DFT results

Experiment gives V3O5 (P2/c) an ordered moment of 0.67 μB (for V, 1.5 K, neutron powder diffraction). According to r²SCAN+U, triclinic V<sub>3</sub>O<sub>5</sub> [P-1] has a maximum local moment m<sub>max</sub> of 1.53 μB, a magnetization of 0.71 T and an E(lowest non-FM order) − E(FM) of 8 meV per magnetic atom.

According to r²SCAN+rVV10, Mn3(P2S6)S [P3m1] has a maximum local moment m<sub>max</sub> of 4.06 μB, a magnetization of 0.00 T and an E(lowest non-FM order) − E(FM) of -178 meV per magnetic atom.

At the DFT-r2SCAN level, monoclinic IrCrSi<sub>2</sub> [P2<sub>1</sub>/c] shows a maximum local moment m<sub>max</sub> of 2.36 μB, a magnetization of 0.00 T, an absolute spin polarisation at the Fermi level of 0.00 % and an E(lowest non-FM order) − E(FM) of -18 meV per magnetic atom.

At the r²SCAN+U level, monoclinic WB<sub>2</sub>O<sub>5</sub> [P2<sub>1</sub>/c] shows a maximum local moment m<sub>max</sub> of 0.97 μB, a magnetization of 0.00 T and an E(lowest non-FM order) − E(FM) of -1 meV per magnetic atom.

At the DFT-r2SCAN level, triclinic Nb<sub>7</sub>Ca<sub>9</sub>O<sub>24</sub> [P-1] shows a maximum local moment m<sub>max</sub> of 0.32 μB, a magnetization of 0.02 T and an absolute spin polarisation at the Fermi level of 41 %.

According to r²SCAN+rVV10, orthorhombic Pd<sub>2</sub>NpSb [Pnma] (remark: the magnetic order is undecided) has a maximum local moment m<sub>max</sub> of 3.59 μB, a magnetization of 0.00 T, an absolute spin polarisation at the Fermi level of 0.00 % and an E(lowest non-FM order) − E(FM) of -2 meV per magnetic atom.

According to DFT-r2SCAN, monoclinic ReCaSiO<sub>5</sub> [C2/c] has a maximum local moment m<sub>max</sub> of 1.22 μB, a magnetization of 0.00 T and an E(lowest non-FM order) − E(FM) of -220 meV per magnetic atom.

According to DFT-r2SCAN, La2Y2MnFe3O12 [P21/c] has a maximum local moment m<sub>max</sub> of 3.79 μB, a magnetization of 0.00 T and an E(lowest non-FM order) − E(FM) of -154 meV per magnetic atom.

At the DFT-r2SCAN level, tetragonal Fe<sub>4</sub>Sm<sub>2</sub>Ba<sub>2</sub>O<sub>11</sub> [P4/mmm] (remark: 4f moments left out) shows a maximum local moment m<sub>max</sub> of 3.60 μB, a magnetization of 0.00 T and an E(lowest non-FM order) − E(FM) of -366 meV per magnetic atom.

According to DFT-r2SCAN, tetragonal Al<sub>2</sub>Fe<sub>2</sub>NaH<sub>12</sub> [P-4m2] has a maximum local moment m<sub>max</sub> of 1.22 μB, a magnetization of 0.23 T and an absolute spin polarisation at the Fermi level of 100 %.

At the DFT-r2SCAN level, hexagonal Cm<sub>6</sub>NiSb<sub>2</sub> [P-62m] shows a maximum local moment m<sub>max</sub> of 7.29 μB, a magnetization of 2.17 T, an absolute spin polarisation at the Fermi level of 13 % and an E(lowest non-FM order) − E(FM) of 45 meV per magnetic atom.

According to r²SCAN+rVV10, tetragonal AgFe<sub>5</sub>Se<sub>2</sub> [P4mm] has a maximum local moment m<sub>max</sub> of 3.09 μB, a magnetization of 0.84 T, an absolute spin polarisation at the Fermi level of 45 % and an E(lowest non-FM order) − E(FM) of -32 meV per magnetic atom.

At the r²SCAN+U+rVV10 level, MgCr(CO3)2 [P21/c] shows a maximum local moment m<sub>max</sub> of 3.19 μB and an E(lowest non-FM order) − E(FM) of -1 meV per magnetic atom.

At the DFT-r2SCAN level, Y7B3 [P63mc] shows a maximum local moment m<sub>max</sub> of 0.16 μB, a magnetization of 0.10 T and an absolute spin polarisation at the Fermi level of 86 %.

According to DFT-r2SCAN, monoclinic Fe<sub>2</sub>CuKS<sub>4</sub> [Cc] has a maximum local moment m<sub>max</sub> of 3.36 μB, a magnetization of 0.00 T and an E(lowest non-FM order) − E(FM) of -426.8 meV per magnetic atom.

According to r²SCAN+rVV10, Co3Sn3As4 [C2] has a maximum local moment m<sub>max</sub> of 0.92 μB, a magnetization of 0.05 T, an absolute spin polarisation at the Fermi level of 6 % and an E(lowest non-FM order) − E(FM) of 34 meV per magnetic atom.